DFT results

Q: What does r2SCAN give for A15 Mo3Os [Pm-3n]?
A: The mean atomic volume is 15.3 A^3/atom.
Measurements on it find a volume of 15.33 Å³/atom (diffraction).

Q: What does r2SCAN give for GaMg₂PN₄ [Pmn2₁]?
A: The mean atomic volume is 11.0 A^3/atom.

Q: What does PBEsol give for CuTi₃O [Cmcm]?
A: The mean atomic volume is 12.7 A^3/atom.

Task: estimate the r2SCANh result for Mg16Sn8Ge8P31N [P1].
Answer: mean atomic volume 22.9 A^3/atom